Simulation summary

When MAX-phase Ti₂CGe is calculated with DFT-r2SCAN, the unit cell dimension a is 3.086 Å, the lattice parameter c is 12.89 Å, the D_calc is 5.633 g/cc, the average nearest-neighbour interatomic distance is 2.274 Å, the min. C–1NN distance is 2.122 Å and the maximum first-shell C–neighbour separation r_max is 2.122 Å. Experiment gives it a = 3.07, c = 12.93 Å (MAX phase) and a density of 5.68 g/cm³ (theoretical density from lattice parameters).
When Al6WO12 [R-3] (at 2 GPa) is calculated with DFT-r2SCAN, the unit cell dimension a is 8.581 Å, the lattice parameter c is 8.022 Å, the D_calc is 5.236 g/cc, the average nearest-neighbour interatomic distance is 1.861 Å, the min. O–1NN distance is 1.838 Å and the maximum first-shell O–neighbour separation r_max is 2.011 Å.
When tetragonal YZr₂N₃ [I4/mmm] is calculated with DFT-r2SCAN, the unit cell dimension a is 3.311 Å, the lattice parameter c is 14.01 Å, the D_calc is 6.774 g/cc, the average nearest-neighbour interatomic distance is 2.284 Å, the min. Y–1NN distance is 2.341 Å and the maximum first-shell Y–neighbour separation r_max is 2.398 Å.
We ran DFT-r2SCAN on monoclinic Mg₂TaN₃ [C2/m] and found that its unit cell dimension a is 5.350 Å, its length of lattice vector b is 9.251 Å, its lattice parameter c is 5.351 Å, its D_calc is 7.232 g/cc, its average nearest-neighbour interatomic distance is 2.127 Å and its conventional unit-cell parameter β is 109.6 degrees.
When HfGeO4 [I-4m2] is calculated with DFT-r2SCAN, the unit cell dimension a is 3.816 Å, the lattice parameter c is 10.08 Å, the D_calc is 7.127 g/cc, the average nearest-neighbour interatomic distance is 1.921 Å and the mean bond length at the Ge site for 6-fold coordination is 1.921 Å.
We ran DFT-r2SCAN on tetragonal ordered LiIn₀.₅Ga₀.₅Se₂ [I4̄] (at 4.5 GPa) and found that its unit cell dimension a is 5.703 Å, its lattice parameter c is 11.06 Å, its D_calc is 4.747 g/cc, its average nearest-neighbour interatomic distance is 2.411 Å, its min. In–1NN distance is 2.554 Å and its maximum first-shell In–neighbour separation r_max is 2.554 Å.
We ran DFT-PBEsol on SrHgIn2Ge [I4mm] (-2.4% biaxial strain in the (110) plane) and found that its unit cell dimension a is 4.726 Å, its lattice parameter c is 11.40 Å, its D_calc is 7.712 g/cc, its average nearest-neighbour interatomic distance is 2.849 Å, its min. In–1NN distance is 2.817 Å and its maximum first-shell In–neighbour separation r_max is 2.856 Å.
We ran DFT-r2SCAN on orthorhombic NiSi [Pnma] (-3% uniaxial strain along [001]) and found that its unit cell dimension a is 5.120 Å, its length of lattice vector b is 3.406 Å, its lattice parameter c is 5.392 Å, its D_calc is 6.130 g/cc, its average nearest-neighbour interatomic distance is 2.260 Å and its min. Ni–1NN distance is 2.260 Å. In the lab, NiSi (Pnma) shows a = 5.15, b = 3.35, c = 5.6 Å (powder, X-ray diffraction, on the paper's own axes). In the lab, unstrained NiSi (Pnma) shows a density of 5.92 g/cm³.
When trigonal ordered Hf₀.₅Ti₀.₅SnC₂ [P3m1] is calculated with DFT-r2SCAN, the unit cell dimension a is 3.522 Å, the lattice parameter c is 11.43 Å, the D_calc is 6.925 g/cc and the average nearest-neighbour interatomic distance is 2.123 Å.
When tetragonal ScZr₂Al [I4̄m2] is calculated with DFT-r2SCAN, the unit cell dimension a is 4.308 Å, the lattice parameter c is 9.102 Å, the D_calc is 5.002 g/cc and the average nearest-neighbour interatomic distance is 3.046 Å.
When rhombohedral ordered Mg₀.₅Hg₀.₅O [R3̄m] (at 8 GPa) is calculated with DFT-HSE06, the unit cell dimension a is 3.115 Å, the lattice parameter c is 17.92 Å, the D_calc is 8.498 g/cc, the min. Mg–1NN distance is 2.069 Å, the maximum first-shell Mg–neighbour separation r_max is 2.069 Å and the relative volume change is -6.984 %.
We ran DFT-r2SCAN on rhombohedral Si₄As₇N [R3] and found that its unit cell dimension a is 8.296 Å, its lattice parameter c is 10.25 Å, its D_calc is 5.308 g/cc and its average nearest-neighbour interatomic distance is 2.240 Å.
When rhombohedral B₂NP [R3m] (-0.75% biaxial strain in the (0001) plane) is calculated with DFT-r2SCAN, the unit cell dimension a is 2.894 Å, the lattice parameter c is 28.59 Å, the D_calc is 3.201 g/cc, the average nearest-neighbour interatomic distance is 1.684 Å, the min. N–1NN distance is 1.540 Å and the maximum first-shell N–neighbour separation r_max is 1.745 Å.
When monoclinic ordered Ta₀.₂₅Nb₀.₇₅As₀.₅P₀.₅ [Cm] is calculated with DFT-r2SCAN, the unit cell dimension a is 12.08 Å, the length of lattice vector b is 3.387 Å, the lattice parameter c is 6.806 Å, the D_calc is 8.341 g/cc, the average nearest-neighbour interatomic distance is 2.554 Å and the conventional unit-cell parameter β is 106.3 degrees.
When tetragonal RuNiAgAl₂ [I4mm] is calculated with DFT-r2SCAN, the unit cell dimension a is 2.985 Å, the lattice parameter c is 15.25 Å, the D_calc is 7.861 g/cc, the average nearest-neighbour interatomic distance is 2.542 Å, the min. Ru–1NN distance is 2.512 Å and the maximum first-shell Ru–neighbour separation r_max is 3.118 Å.
When MgZr2Rh [P4mm] (at 3 GPa) is calculated with DFT-r2SCAN, the unit cell dimension a is 3.228 Å, the lattice parameter c is 7.331 Å, the D_calc is 6.731 g/cc, the average nearest-neighbour interatomic distance is 2.830 Å, the min. Rh–1NN distance is 2.737 Å and the maximum first-shell Rh–neighbour separation r_max is 2.756 Å.
When CsCl2 [I4/mmm] is calculated with DFT-r2SCAN, the unit cell dimension a is 4.775 Å, the lattice parameter c is 20.76 Å, the D_calc is 2.860 g/cc and the average nearest-neighbour interatomic distance is 2.792 Å.
When tetragonal LaZrGe [P4/nmm] is calculated with DFT-r2SCAN, the unit cell dimension a is 4.312 Å, the lattice parameter c is 8.303 Å, the D_calc is 6.512 g/cc and the average nearest-neighbour interatomic distance is 3.006 Å.
When orthorhombic Pt₂B [Pnnm] is calculated with DFT-r2SCAN, the unit cell dimension a is 4.256 Å, the length of lattice vector b is 5.629 Å, the lattice parameter c is 3.278 Å, the D_calc is 16.96 g/cc, the average nearest-neighbour interatomic distance is 2.155 Å and the smallest separation between any platinum atom and another atom is 2.155 Å.
When rhombohedral K₃TaSeTe₃ [R3m] is calculated with DFT-HSE06, the unit cell dimension a is 12.30 Å, the lattice parameter c is 7.094 Å, the D_calc is 4.071 g/cc, the average nearest-neighbour interatomic distance is 2.809 Å, the min. K–1NN distance is 3.284 Å and the maximum first-shell K–neighbour separation r_max is 3.683 Å.
We ran DFT-r2SCAN on trigonal CaMn₂P₂ [P3̄m1] (+1.5% uniaxial strain along [0001]) and found that its unit cell dimension a is 3.873 Å, its lattice parameter c is 6.910 Å, its D_calc is 3.921 g/cc, its average nearest-neighbour interatomic distance is 2.472 Å, its min. Mn–1NN distance is 2.356 Å and its maximum first-shell Mn–neighbour separation r_max is 2.358 Å. In experiments on unstrained CaMn2P2 (trigonal CaAl2Si2-type, P-3m1), a = 4.101, c = 6.856 Å (single crystal, 300 K, single-crystal XRD).
We ran DFT-PBEsol on Ba3Ti2S6 [I4/mmm] and found that its unit cell dimension a is 4.719 Å, its lattice parameter c is 24.25 Å, its D_calc is 4.305 g/cc, its average nearest-neighbour interatomic distance is 2.556 Å, its min. Ba–1NN distance is 3.110 Å and its maximum first-shell Ba–neighbour separation r_max is 3.788 Å.
We ran DFT-r2SCAN on rhombohedral Rb₂ScGaBr₆ [R3̄] and found that its unit cell dimension a is 8.040 Å, its lattice parameter c is 18.59 Å, its D_calc is 3.662 g/cc and its average nearest-neighbour interatomic distance is 2.860 Å.
When CdI2-type PdTe₂ (-0.75% uniaxial strain along [0001]) is calculated with DFT-r2SCAN, the unit cell dimension a is 4.074 Å, the lattice parameter c is 5.218 Å, the D_calc is 8.006 g/cc, the average nearest-neighbour interatomic distance is 2.719 Å, the min. Te–1NN distance is 2.719 Å and the maximum first-shell Te–neighbour separation r_max is 2.719 Å. In experiments on unstrained PdTe2 (CdI2 type, P-3m1), the density is 8.29 g/cm³ (polycrystal). In experiments on unstrained PdTe2 (P-3m1), a = 4.03, c = 5.12 Å.
When K3RbAg2Bi2 [Pm] is calculated with DFT-r2SCAN, the unit cell dimension a is 6.719 Å, the length of lattice vector b is 6.428 Å, the lattice parameter c is 7.023 Å, the D_calc is 4.714 g/cc, the average nearest-neighbour interatomic distance is 3.229 Å and the conventional unit-cell parameter β is 103.8 degrees.
When monoclinic Ga₅NPAs₃ [Cm] is calculated with DFT-r2SCAN, the unit cell dimension a is 12.64 Å, the length of lattice vector b is 3.827 Å, the lattice parameter c is 9.333 Å, the D_calc is 5.261 g/cc, the average nearest-neighbour interatomic distance is 2.234 Å and the conventional unit-cell parameter β is 120.1 degrees.
We ran DFT-r2SCAN on trigonal ScGa₄AlP₆ [P3m1] and found that its unit cell dimension a is 3.890 Å, its lattice parameter c is 19.42 Å, its D_calc is 3.502 g/cc and its average nearest-neighbour interatomic distance is 2.379 Å.
We ran HSE06+D3 on rhombohedral PbBrI [R3̄m] and found that its unit cell dimension a is 4.539 Å, its lattice parameter c is 40.93 Å, its D_calc is 5.649 g/cc, its average nearest-neighbour interatomic distance is 3.146 Å, its min. I–1NN distance is 3.229 Å and its maximum first-shell I–neighbour separation r_max is 3.229 Å.
We ran r2SCAN+D3(BJ) on rhombohedral Sb₂S₂Te [R3̄m] (+1.5% biaxial strain in the (0001) plane) and found that its unit cell dimension a is 4.079 Å, its lattice parameter c is 28.23 Å, its D_calc is 5.328 g/cc, its average nearest-neighbour interatomic distance is 2.786 Å, its min. Sb–1NN distance is 2.698 Å and its maximum first-shell Sb–neighbour separation r_max is 2.698 Å.
We ran r2SCAN+D3(BJ) on monoclinic ordered Hf₀.₅Ti₀.₅Se₂ [P2/m] (at 1 GPa) and found that its unit cell dimension a is 5.996 Å, its length of lattice vector b is 3.635 Å, its lattice parameter c is 6.296 Å, its D_calc is 6.562 g/cc, its average nearest-neighbour interatomic distance is 2.578 Å and its min. Hf–1NN distance is 2.638 Å.
We ran DFT-r2SCAN on rhombohedral ordered AlAs₀.₂Sb₀.₈ [R3m] (-1.6% biaxial strain in the (0001) plane) and found that its unit cell dimension a is 4.235 Å, its lattice parameter c is 53.14 Å, its D_calc is 4.205 g/cc, its average nearest-neighbour interatomic distance is 2.588 Å, its min. Al–1NN distance is 2.467 Å and its maximum first-shell Al–neighbour separation r_max is 2.671 Å.
When monoclinic SrCaSn₃O₈ [Cm] is calculated with DFT-r2SCAN, the unit cell dimension a is 11.62 Å, the length of lattice vector b is 6.399 Å, the lattice parameter c is 5.373 Å, the D_calc is 5.428 g/cc, the average nearest-neighbour interatomic distance is 2.106 Å and the conventional unit-cell parameter β is 110.4 degrees.